Within mBJ, CsLiZn2P2 (P-3m1) is found to have an electron effective mass m* of 0.50 mₑ. Within DSH+SOC, Ba2Lu2O5 (P4/mmm) (-3% biaxial strain in the (001) plane) is found to have a computed energy band gap of 4.7 eV. Within TASK, BaCuSi2P3 (P2_1/m) is found to have an electron effective mass m* of 0.36 mₑ. Cu2TeI3Br3 (P1) was studied in DFT (LDA) (remark: doubtful: this method may have relaxed the cell to another structure than the given one), where its orientationally averaged effective hole mass (harmonic average) equals 0.757 mₑ and its Γ-point frequency of the computational cell's topmost phonon branch equals 224.8 1/cm. Within optB88-vdW, ZrSn3SSe7 (P3m1) is found to have a G_VRH of 18.70 GPa, an E_Hill of 46.98 GPa, a C11 of 101.5 GPa, a C12 of 26.31 GPa and a C13 of 14.52 GPa. Within PET-OMAD-S (machine-learned potential), MgAl2Te4 (I422) is found to have a C11 of -28.65 GPa, a C12 of 88.34 GPa, a C13 of 17.23 GPa, a C33 of 85.75 GPa and a C44 of 5.29 GPa. Within DFT-PBEsol, Ti2NbC2Si (P-6m2) is found to have an atomic volume of 12 Å^3/atom. Cd3SeC3 (P-6m2) (on the lattice of Ca3SeC3) was studied in hybrid DFT (HSE06), where its density of states within about 0.2 eV of the Fermi energy equals 0.324 states/eV per atom. InNbO4 (Cmcm) was studied in MACE-MPA-0 (machine-learned potential), where its formation energy equals -2.2 eV per atom. Within DFT-PBEsol, ZrSi3C4 (R3m) is found to have a formation energy of -0.1 eV per atom. TiMo3Si2 (Fmm2) was studied in hybrid DFT (HSE06), where its incompressibility equals 238 GPa. CdCuSi (F-43m) was studied in DFT (r2SCAN), where its intrinsic resistivity at 300 K equals 11 μΩ·cm. ZrPtAg (I4mm) was studied in HISS (remark: without LO-TO splitting), where its highest-frequency Γ mode without LO–TO splitting equals 213 1/cm. Within PET-OMAD-S (machine-learned potential), Sn6SiC (P3m1) is found to have a formation energy of 0.5 eV per atom. Within vdW-DF3-opt1, Ta2N (P-31m) is found to have a formation energy of -1.1 eV per atom. Experiment gives it a formation enthalpy of -270.7 kJ/mol (298.15 K, combustion bomb calorimetry). Within MS2, CaMgPd2Ge2 (P-3m1) is found to have an atomic volume of 19 Å^3/atom. Within DFT (r2SCAN), Ag2HgGeSSe3 (Cm) (under biaxial strain of +0.5% in the (001) plane) is found to have an atomic volume of 26 Å^3/atom. CsCu2BiCl6 (R-3) (uniaxial [0001] strain of -1%) was studied in hybrid DFT (HSE06), where its computed energy band gap equals 3.5 eV. Within hybrid DFT (HSE06), Bi2Ti4O11 (C2/m) (-0.5% uniaxial strain along [010]) is found to have an atomic volume of 12 Å^3/atom. In experiments on unstrained Bi2Ti4O11 (C2/m), the volume is 12.24 Å³/atom (diffraction). Within PET-OMat-S (machine-learned potential), MgCd4Te5 (I-4) is found to have an incompressibility of 35 GPa. Rb2CrH5 (P4/mmm) was studied in DFT-PBEsol (remark: not the ground state), where its G_VRH equals 14.30 GPa, its E_Hill equals 34.85 GPa, its C11 equals 40.86 GPa, its C12 equals 4.20 GPa, its C13 equals 9.65 GPa and its C33 equals 63.12 GPa. IrSi2 (Cmce) was studied in DFT-PBEsol, where its atomic volume equals 15 Å^3/atom. Within DFT (r2SCAN), ZrVW4 (F-43m) (with the lattice vectors of ZrNbW4) is found to have an electron-phonon mass enhancement parameter λ of 0.372 and a mean free path of electrons at 300 K of 7.927 nm. Within DFT (r2SCAN), Mn2B (I4/mcm) (remark: without LO-TO splitting) is found to have a highest-frequency Γ mode without LO–TO splitting of 637 1/cm.